Computed values

MACE-MPA-0 (machine-learned potential) gives Hf3NbO8 (space group Cmmm) (-1% uniaxial strain along [001]) a strain-induced change in total energy of 0.696 meV atom⁻¹ and an axial stress under uniaxial loading (tensile positive) of -2.072 GPa.

OFR2 gives hafnium indium carbide MAX phase an atomic volume of 17.3 Å³ per atom.

HSE06+D3(BJ) predicts that C4F12O5Sb2 (space group C2/c, no. 15) (at 3 GPa) has an atomic volume of 12.1 Å³ per atom. In experiments on C4F12O5Sb2 (C2/c) at ambient pressure, the volume is 14.76 Å³/atom (diffraction).

SOGGA predicts that YHfPt2 (space group P4/mmm) (remark: doubtful) has an electronic DOS in a window of about ±0.2 eV centered on the Fermi energy of 0.749 states/eV per atom.